Simulation summary

| formula | symmetry | case | functional | volume [Å³/atom] | measured |
|---|---|---|---|---|---|
| Cu3Ru5 | No. 229 | - | PBEsol | 12.9 | - |
| AlBN2 | P3m1 | -3% uniaxial strain along [11-20] | PBEsol+D3(BJ) | 8.0 | - |
| ordered Hf0.25Ti0.75Si | No. 6 | under biaxial strain of +1% in the (001) plane | PBEsol | 15.3 | - |
| KNaO4Se | No. 164 | - | MACE-MPA-0+D3(BJ) (machine-learned potential) | 15.4 | - |
| As2PbS4 | No. 62 | uniaxial [001] strain of -0.75% | PBE | 23.6 | unstrained As2PbS4 (Pnma): volume = 23.16 Å³/atom (diffraction) |
| ordered W0.5Mo0.5O3 | No. 123 | at 8 gigapascals | r2SCAN | 13.3 | - |
| ordered Hf0.5Ti0.5N | No. 123 | under biaxial strain of +1% in the (001) plane | PET-OMAD-S (machine-learned potential) | 10.6 | - |
| cubic NbO3Sr | - | - | PET-OMat-S (machine-learned potential) | 13.7 | NbO3Sr (Pnma): volume = 13.07 Å³/atom (diffraction) |
| CuGaSSe | P3m1 | - | PBEsol | 20.2 | - |
| Ti3VSi8 | Amm2 | -0.8% biaxial strain in the (001) plane | LDA | 13.2 | - |
| N7Ti3Zr4 | No. 12 | under biaxial strain of -2% in the (001) plane | MACE-MPA-0 (machine-learned potential) | 10.9 | - |
| Ba2O6TeZn | No. 225 | - | PET-OMat-S (machine-learned potential) | 14.1 | - |
| Fe4O9Ta2 | No. 165 | - | PBE | 11.2 | - |
| ZnO | F-43m | - | PBEsol | 11.8 | ZnO (P63mc): volume = 11.80 Å³/atom (diffraction) |
| ordered Si3.5Ge1.5C2 | No. 160 | under biaxial strain of -2.25% in the (0001) plane | PET-MAD-S 1.6 (machine-learned potential) | 13.8 | - |
| AuBiCuSn | No. 156 | under biaxial strain of +2% in the (11-20) plane | r2SCAN | 22.5 | - |